Calculated properties

When LaRhAu2 in I4/mmm is calculated with r2SCAN meta-GGA, the volume per atom is 19.8 Å3/atom.
When Ag₂CaLa in Fm-3m is calculated with LDA (VWN), the density of states within about 0.2 eV of the Fermi energy is 0.751 states/eV per atom and the average Fermi velocity is 4.363 10⁵ m/s.
Measurements on BI3 (P63/m) find a volume of 38.96 Å³/atom (diffraction). When BI₃ (triiodoborane) in P6₃/m is calculated with HSE06+D3, the volume per atom is 43.8 Å3/atom.
We ran r2SCAN meta-GGA on ordered PbSe₁.₅S₀.₅ in Pm and found that its hole conductivity effective mass (directional harmonic mean) is 0.354 m₀ and its frequency of the highest optical mode at Γ in the computed cell is 366.2 1/cm.
When Mg2Hg2ZnTe5 in R3m is calculated with BLYP+D3, the computed energy gap is 0.59 eV.
When In₂O₆Sc₃Y in C2/m is calculated with DFT (PBEsol), the E_form is -2.12 eV/atom.
When ordered FrCs₀.₅K₁.₅Br₃ in C2/m is calculated with DFT (PBEsol), the volume per atom is 41.4 Å3/atom.
In experiments on unstrained CsF (Fm-3m), the band gap is 10.0 eV. When rock-salt CsF in Fm-3m (-0.8% uniaxial strain along [001]) is calculated with GW (G0W0 from PBE), the computed energy gap is 8.21 eV.
When GaPt₂Ti in P6₃/mmc is calculated with r2SCAN meta-GGA, the room-temperature resistivity is 30.2 μΩ cm.
In experiments on RuTi (Pm-3m), the volume is 14.42 Å³/atom (diffraction). We ran LAK on B2 RuTi and found that its volume per atom is 15.0 Å3/atom.
As measured, unstrained Mn2As (tetragonal, P4/nmm) has an ordered moment of 3.7 μB (powder, for Mn, Mn(I) site, neutron diffraction). When Mn₂As (dimanganese arsenide) in P4/nmm ([100] axis strained uniaxially by +1%) is calculated with HSE06 hybrid DFT, the density of states within about 0.2 eV of the Fermi energy is 0.196 states/eV per atom, the near-E_F spin polarization is -17.87 %, the largest on-site spin moment is 4.451 μ_B, the strain energy per atom is 0.625 meV atom⁻¹ and the σ (uniaxial, tension positive) is 1.084 GPa.
We ran DFT (PBEsol) on SrAgSi3 in I4mm (remark: without LO-TO splitting) and found that its highest-frequency Γ mode without LO–TO splitting is 354 1/cm.
We ran HSE06 hybrid DFT on MgNiZn₅ in P4/mmm (same cell size and shape as NiAgZn₅) and found that its computed energy gap is 0.00 eV.
When BaZnO₂ (barium zinc oxide) in Cmcm is calculated with DFT (PBEsol), the frequency of the highest optical mode at Γ in the computed cell is 643.0 1/cm.
We ran r2SCAN meta-GGA on BaPtAl3 in I4mm (remark: without LO-TO splitting) and found that its highest-frequency Γ mode without LO–TO splitting is 274 1/cm.
When MoSi2-type AlAu₂ in I4/mmm ([110] axis strained uniaxially by -0.8%) is calculated with r²SCAN+D3(BJ)-ATM, the density of states within about 0.2 eV of the Fermi energy is 0.221 states/eV per atom, the average Fermi velocity is 12.32 10⁵ m/s, the strain energy per atom is 0.384 meV atom⁻¹ and the σ (uniaxial, tension positive) is -0.955 GPa.